First-principles data

PBEsol predicts that SrCdSi (P-6m2) has a Debye temperature derived from elastic moduli of 277.7 K.
r2SCAN gives ordered Nb₀.₅Ta₀.₅ (Pm3̄m, no. 221) a Debye temperature derived from elastic moduli of 253.0 K. When Nb0.5Ta0.5 (alloy, Im-3m) is measured, the Debye temperature is 260 K (calorimetric, low-temperature specific heat).
PBEsol predicts that TiSiC₂ (P3m1, no. 156) has a Debye temperature derived from elastic moduli of 685.5 K.
PBE gives TaMo₂ (I4/mmm, no. 139) (on the lattice of WMo2) a Debye temperature derived from elastic moduli of 407.4 K.
PBEsol predicts that B₂NAs (P4̄m2, no. 115) (-2% biaxial strain in the (001) plane) has a Debye temperature derived from elastic moduli of 948.2 K.
PBEsol gives AgCuRu (P3m1, no. 156) a Debye temperature derived from elastic moduli of 333.3 K.
r2SCAN predicts that TaWGe (P3m1) has a Debye temperature derived from elastic moduli of 281.7 K.
PBEsol predicts that Al₃Ag (P4/mmm, no. 123) has a Debye temperature derived from elastic moduli of 392.1 K.